## intermetallic Sr2Pt2Ga (Immm)
r2SCAN results
platinum electric field gradient (V_zz): -30.2 ×10²¹ V/m²
asymmetry parameter η of the Pt EFG tensor: 0.81

## intermetallic TiV4Mn (C2/m)
r²SCAN + SOC results
MCA constant: 0.030 MJ/m³
MCA energy: 0.0031 meV per magnetic atom

## Ga5As3Se3 (Pmm2)
r²SCAN+rVV10 results
Ga RMS displacement per axis at 0 K: 0.044 Å
As RMS displacement per axis at 0 K: 0.040 Å
Se RMS displacement per axis at 0 K: 0.045 Å

## β-CaB4O7, C substituting for O, site 4b at 0.23 0.86 0.66, in the growth that favours it most
r²SCAN with HSE06 band edges results
remark: further charges may be stable
E_form at the VBM (q = +2): -0.41 eV

## PtZnIn4 (P4/mmm)
r2SCAN results
platinum electric field gradient (V_zz): 2.85 ×10²¹ V/m²
asymmetry parameter η of the Pt EFG tensor: 0.00

## TbMg(100) (Pm-3m)/TaP(001) (I41md) stack
r²SCAN+rVV10 results
remark: the work of separation and contact potential missed their lab checks
work of separation W_sep: 2.58 J/m²
shortest nearest-neighbour distance across the interface: 2.60 Å

## Bi4Ta2O11 (P-1), Ta on Bi's site, site 2i at 0.25 0.87 0.02, in the growth that favours it most
r²SCAN with HSE06 band edges results
remark: further charges may be stable
E_form at the VBM (q = +1): -0.36 eV

## AuTe2F (Cm), 197Au Mössbauer spectrum
r²SCAN+rVV10 results
Mössbauer quadrupole splitting of gold: 3.33 mm/s
gold electric field gradient (V_zz): 31.1 ×10²¹ V/m²
asymmetry parameter η of the Au EFG tensor: 0.24

## Ca5TaN4F2 (Amm2)
r2SCAN results
hole effective mass along the c axis: 1.1 m_e
b-axis hole effective mass: 2.5 m_e
effective mass of holes in the a direction: 6.1 m_e

## ordered AgIn0.5Ga0.5Te2 (I-4)
GW (G0W0 from r²SCAN) results
calculated minimum direct band gap: 1.27 eV
calculated energy gap including spin-orbit interaction: 1.09 eV
calculated lowest direct bandgap including spin-orbit interaction: 1.09 eV
experiment: AgIn0.5Ga0.5Te2 (alloy, I-42d): band gap 1.14 eV (film, optical absorption)

## RbHgIrF6 (P312)
r2SCAN results
unsigned quadrupole coupling constant (QCC) of Hg: 174 MHz
highest-frequency Hg NQR line: 87.2 MHz
iridium electric field gradient (V_zz): -5.11 ×10²¹ V/m²
asymmetry parameter η of the Ir EFG tensor: 0.00
unsigned quadrupole coupling constant (QCC) of Ir: 101 MHz
highest-frequency Ir NQR line: 50.4 MHz

## intermetallic Sc3Au2Zn4 (C2/m)
r2SCAN results
gold electric field gradient (V_zz): 35.1 ×10²¹ V/m²
asymmetry parameter η of the Au EFG tensor: 0.09
unsigned quadrupole coupling constant (QCC) of Au: 464 MHz
highest-frequency Au NQR line: 232 MHz

## In2Se3-tet on Bi2Te3
r²SCAN+rVV10 with HSE06 band edges results
conduction band discontinuity ΔE_c (positive if higher in In2Se3-tet): 1.139 eV

## CuNb13O33 (copper niobium oxide) (C2/m), vacant O site, site 4i at 0.2 0 0.53, in the growth that favours it most
r²SCAN with HSE06 band edges results
remark: further charges may be stable; By its imaginary polar vibration the perfect crystal would distort at 0 K, and these numbers are for the undistorted form
E_form at the VBM (q = +2): -0.96 eV
E_form at the VBM (q = +1): 1.01 eV

## intermetallic Ta4W3Fe (Pmmm)
r2SCAN results
mean spins by Hirshfeld partitioning (Fe): 1.48 μB

## C12H7CeN2O7 (Cc)
r²SCAN+rVV10 results
Ce 5d orbital occupancy per atom: 1.1
occupied Ce 5d band center relative to the valence band maximum: -6.17 eV
Ce 4f orbital occupancy per atom: 1.2
occupied Ce 4f band center relative to the valence band maximum: -0.35 eV
C 2p orbital occupancy per atom: 2.2
occupied C 2p band center relative to the valence band maximum: -7.07 eV